Calculated properties

compound & symmetry & system & experiment & theory & remark & result \\
\hline
chalcopyrite MgSiAs2 & I-42d & - & - & r2SCANh & - & total magnetic moment per atom 0.0 μ_B/atom \\
ZnBe3Se4 & P-43m & - & - & r2SCAN+rVV10 & - & lattice thermal conductivity along the a axis at 300 K from the Boltzmann transport equation with r2SCAN 29.44 W/(m K); lattice contribution to the thermal conductivity along b at 300 K (Boltzmann transport, r2SCAN meta-GGA) 29.44 W/(m K); c-axis κ$_{lat}$ at 300 K from first-principles Boltzmann transport (r²SCAN) 29.44 W/(m K); cutoff MFP giving half of the total lattice thermal conductivity at 300 K by the BTE with the r2SCAN meta-GGA 157.2 nm; isotope-pure κ$_{ph}$ at T = 300 K, averaged over directions (BTE, r2SCAN) 33.67 W/(m K); four-phonon scattering rate of heat-carrying phonons normalized to their total rate at 300 K (Boltzmann equation, r2SCAN functional) 6.4 % \\
CaAl$_2$O$_4$ & P2$_1$ & - & CaAl2O4 (P21/c): volume 12.76 Å³/atom (diffraction) & HSEsol & - & volume per atom 13 A^3/atom \\
Nb2AsO6F & Imma & - & - & HSE06 with spin-orbit coupling where it matters, at 300 K & - & conduction-band DOS effective mass from HSE06 0.73 m_e \\
SnTe & Pnma & - & SnTe (Fm-3m): formation enthalpy -59.4 kJ/mol & rev-vdW-DF2 & - & formation energy -0.3 eV/atom \\
CsTeF5 & Pnma & - & - & r2SCAN+rVV10 & - & dimensionless Fröhlich parameter α (electrons) 6.15; Fröhlich α$_h$ 17.04; average energy of the polar LO modes 30 meV; static dielectric constant ε$_0$ in the Fröhlich polaron model 5.7 \\
Ce2Pt8P & Amm2 & - & - & r2SCAN & the magnetic order is undecided & total magnetic moment per atom 0.2 μ_B/atom \\
ZrMoN & P-62m & - & - & r2SCAN with the coupling to phonons & - & Sommerfeld coefficient γ (r2SCAN, SOC-corrected where applicable) 3.98 mJ/(mol K²) \\
Bi$_3$InTa$_4$O$_{16}$ & P2 & (110) facet & - & r2SCAN & perhaps lowered by a distortion & surface energy σ 0.9 J/m² \\
Sc$_2$Ti$_2$O$_7$ & C2/m & - & - & MPB, on r2SCAN with the gap of HSE06 & - & lower wavelength bound of a waveguide's anomalous-dispersion regime 652 nm \\
Ca$_2$V$_3$O$_8$ & C2/m & - & - & r2SCAN+U+rVV10 & - & formation energy -2.8 eV/atom \\
Bi2MoO6 & Pca21 & - & - & r2SCAN & - & formation energy -1.7 eV/atom \\
Sc$_{12}$Ni$_6$Si & Im-3 & - & - & r2SCAN & - & formation energy -0.4 eV/atom \\
Zr4TaN4 & I4/m & - & - & Eliashberg theory (on r2SCAN's linear response, with PBEsol's spin-orbit correction) & - & Sommerfeld coefficient γ (r2SCAN, SOC-corrected where applicable) 8.63 mJ/(mol K²); r2SCAN superconducting critical temperature from the anisotropic Eliashberg equations with any spin–orbit coupling (SOC) correction applied 1.4 K; electron-phonon coupling constant λ 0.46; superconducting transition temperature from isotropic Eliashberg theory 1.4 K; clean-limit λ$_L$ (r2SCAN, SOC-corrected where applicable) 69 nm; r2SCAN superconducting coherence length in the clean limit, including any spin-orbit correction 320 nm \\
In$_2$AlSb$_3$ & I-4m2 & - & - & HSE06 & - & theoretical E$_g$ 0.9 eV \\
CsCeCuS3 & Cmcm & temperature: 300, mass of: S, mass: 79.0 & - & Boltzmann equation in r2SCAN+rVV10, with S's mass set to 79 & - & relative coherence contribution to the lattice thermal conductivity at 300 K (BTE, r2SCAN, one element's mass changed) 4.84 %; four-phonon scattering fraction for heat-carrying modes at 300 K from the Boltzmann transport equation with r2SCAN and an altered atomic mass for one element 13.1 %; mean free path Λ$_{50}$ at which the normalized cumulative κ$_{lat}$ reaches 0.5 (r²SCAN BTE, one element's mass modified, T = 300 K) 14.6 nm; a-axis lattice thermal conductivity κ$_{lat}$ at 300 K with mass substitution on one element (r2SCAN, phonon BTE) 2.84 W/(m K); κ$_L$ along b at 300 K (r2SCAN, phonon BTE, modified mass for one element) 0.85 W/(m K); κ$_{ph}$ ∥ c (300 K, phonon BTE, DFT-r2SCAN, modified mass for one element) 1.99 W/(m K) \\